Computed values

At the DFT-r2SCAN level, Zn2PI (I-42d) shows a volume of 26 Å³/atom. According to r2SCANh, BeB2O4 (I-4) has a volume of 7 Å³/atom. According to r2SCAN+rVV10, Be2SnSiAs4 (Pc) has a volume of 20 Å³/atom. According to DFT-r2SCAN, La3B3N (C2/m) has a volume of 20 Å³/atom. According to DFT-r2SCAN, BaGe4O9 (C2) (no spin) has a volume of 13 Å³/atom. In experiments on BaGe4O9 (P3), the volume is 13.17 Å³/atom (diffraction). At the r2SCANh level, Cu4Mg8Al3SiSe16 (P1) shows a volume of 24 Å³/atom. At the DFT-r2SCAN level, Sc3Ti13C8 (Pm-3m) shows a volume of 14 Å³/atom. According to DFT-r2SCAN, C15 NbCo2 (Fd-3m) has a volume of 13 Å³/atom. As measured, it has a volume of 12.95 Å³/atom (diffraction). At the r2SCAN+rVV10 level, Ag15Sn7TcBSe8S16 (P1) shows a volume of 24 Å³/atom. According to DFT-r2SCAN, ScVRu2 (P4/mmm) has a volume of 15 Å³/atom. At the DFT-r2SCAN level, Li2CuI3 (Cmc21) shows a volume of 31 Å³/atom. At the DFT-PBEsol level, Ag2Ti4O9 (P-1) shows a volume of 13 Å³/atom. At the HSE06+D3 level, WMoSe4 (Pm) shows a volume of 19 Å³/atom. At the r2SCAN+rVV10 level, α-MoO3 shows a volume of 12 Å³/atom. In the lab, it shows a volume of 12.68 Å³/atom (293 K, diffraction). At the DFT-r2SCAN level, In2Zr8N9 (R-3m) shows a volume of 14 Å³/atom. At the DFT-r2SCAN level, RbBa2Pt8 (Cm) shows a volume of 20 Å³/atom. According to DFT-r2SCAN, Zr7N10 (C2/m) has a volume of 14 Å³/atom. At the DFT-r2SCAN level, K2Mg2BiSb (P4mm) shows a volume of 33 Å³/atom. According to DFT-PBEsol, MgB2C2 (Cmce) has a volume of 9 Å³/atom. At the DFT-r2SCAN level, Cs4ZnSe3 (P21/m) shows a volume of 43 Å³/atom. At the DFT-r2SCAN level, ScTi5N6 (C2/m) shows a volume of 10 Å³/atom. According to r2SCAN+rVV10, beta-GaSe has a volume of 25 Å³/atom. Measurements on GaSe (P63/mmc) find a volume of 24.24 Å³/atom (diffraction). At the DFT-r2SCAN level, Hf2IrN2 (I4/mmm) shows a volume of 12 Å³/atom. At the DFT-r2SCAN level, Sr4Ni3O10 (I4/mmm) shows a volume of 12 Å³/atom.